DFT results

InGa3Se3S in P3m1
functional: PBE+D3(BJ)
volume: 25 A^3/atom

coesite (SiO<sub>2</sub>)
functional: MACE-MPA-0 (machine-learned potential)
volume: 12 A^3/atom
lab value: volume 11.39 Å³/atom (diffraction)

Fe4Co3Ni in Cmmm, -1.5% biaxial strain in the (001) plane
functional: MEAM (force field)
volume: 11 A^3/atom

tin tungsten oxide (SnWO<sub>5</sub>) in Cm, monoclinic, -0.75% biaxial strain in the (001) plane
functional: PBEsol
volume: 13 A^3/atom

BAlAsSb in Pmm2, orthorhombic, +1.5% uniaxial strain along [010]
functional: PET-OMAD-S (machine-learned potential)
volume: 20 A^3/atom

intermetallic In<sub>3</sub>Pb<sub>2</sub> in C2/m, monoclinic
functional: PBE
volume: 29 A^3/atom

thorium bismuth nitride (Th<sub>2</sub>BiN<sub>2</sub>) in I4/mmm, tetragonal, at 1 GPa
functional: r²SCAN
volume: 23 A^3/atom
lab value: Th2BiN2 (I4/mmm) at ambient pressure: volume 22.62 Å³/atom (diffraction)

GeSe<sub>2</sub> in Fdd2, orthorhombic, +0.75% biaxial strain in the (001) plane
functional: SevenNet-0 (machine-learned potential)
remark: doubtful: it relaxed to a cell whose proportions differ from the given one's by over 8%
volume: 36 A^3/atom

intermetallic ThNi<sub>2</sub> in Fd-3m, cubic
functional: PBEsol
volume: 16 A^3/atom
lab value: ThNi2 (P6/mmm): volume 17.50 Å³/atom (diffraction)

Sn<sub>3</sub>S<sub>5</sub>Se in P3m1, trigonal, +1.5% biaxial strain in the (0001) plane
functional: PBE+D3(BJ)
volume: 23 A^3/atom

ferroelectric LiNbO<sub>3</sub>, +1.6% biaxial strain in the (10-10) plane
functional: PBEsol
volume: 11 A^3/atom
lab value: unstrained LiNbO3 (R3c): volume 10.62 Å³/atom (300 K, diffraction)

sodium oxide (NaO) in P-62m, hexagonal
functional: PBE
volume: 13 A^3/atom
lab value: volume 12.40 Å³/atom (diffraction)

tungsten vanadium nitride (W<sub>2</sub>V<sub>5</sub>N<sub>7</sub>) in P-6m2, hexagonal
functional: r²SCAN
volume: 9 A^3/atom

CdSnO2 in P4mm
functional: PBE+D3(BJ)
volume: 17 A^3/atom

In<sub>2</sub>NSe in R-3m, rhombohedral
functional: PBE
volume: 19 A^3/atom

Hf3ZrC2N2 in Pm, -0.5% uniaxial strain along [001]
functional: MACE-MPA-0 (machine-learned potential)
volume: 12 A^3/atom

tetragonal CaTiO<sub>3</sub> in I4/mcm, tetragonal, -3% uniaxial strain along [110]
functional: r²SCAN
volume: 11 A^3/atom
lab value: unstrained CaTiO3 (I4/mcm): volume 11.76 Å³/atom (298 K, diffraction)

trigonal Se, +3.6% biaxial strain in the (11-20) plane
functional: r²SCAN+rVV10
volume: 28 A^3/atom
lab value: unstrained Se (P3121): volume 27.26 Å³/atom (diffraction)

Li2TaSbO6 in R3
functional: PET-OMAD-S (machine-learned potential)
volume: 10 A^3/atom

bismuth vanadium selenide (BiVSe<sub>4</sub>) in P-6m2, hexagonal
functional: PBE+D3(BJ)
volume: 23 A^3/atom

tantalum aluminum carbide (Ta<sub>3</sub>AlC<sub>2</sub>) in P6<sub>3</sub>/mmc, hexagonal, +1.2% biaxial strain in the (10-10) plane
functional: r²SCAN
volume: 13 A^3/atom
lab value: unstrained Ta3AlC2 (P63/mmc): volume 13.18 Å³/atom (293 K, diffraction)

In6Sn in C2/m, -1.5% biaxial strain in the (001) plane
functional: PBEsol
volume: 25 A^3/atom

L10 NiFe in P4/mmm, started as P4/mmm
functional: EAM (force field)
volume: 10 A^3/atom
lab value: volume 11.49 Å³/atom (diffraction)

Ta<sub>2</sub>N<sub>2</sub>PCl in Pc, monoclinic, +1% biaxial strain in the (010) plane
functional: PBE
volume: 15 A^3/atom

tin zirconium oxide (SnZrO<sub>3</sub>) in Pm-3m, cubic, at 5 GPa
functional: PBEsol
volume: 14 A^3/atom

tungsten carbide (W<sub>2</sub>C) in Pbcn, orthorhombic, +1.6% uniaxial strain along [001]
functional: PBEsol
volume: 12 A^3/atom

iridium platinum silicide (IrPt<sub>3</sub>Si<sub>4</sub>) in Pm, monoclinic
functional: PBE
volume: 15 A^3/atom

indium gallium aluminum antimonide (InGa<sub>2</sub>AlSb<sub>4</sub>) in Cm, monoclinic, at 1.5 GPa
functional: LDA
volume: 29 A^3/atom

SnSiO4 in P-421m
functional: r²SCAN
volume: 10 A^3/atom

rock-salt VC in Fm-3m, at 3 GPa
functional: PBEsol
volume: 9 A^3/atom
lab value: VC (Fm-3m) at ambient pressure: volume 9.14 Å³/atom (diffraction)

ordered HgS<sub>0.25</sub>Se<sub>0.75</sub> in P3m1, trigonal, -2.4% biaxial strain in the (0001) plane
functional: AM05
volume: 27 A^3/atom

barium tin titanium oxide (Ba<sub>3</sub>SnTi<sub>2</sub>O<sub>9</sub>) in P4/mmm, tetragonal, +0.5% biaxial strain in the (100) plane
functional: rigid-ion Morse (force field)
volume: 13 A^3/atom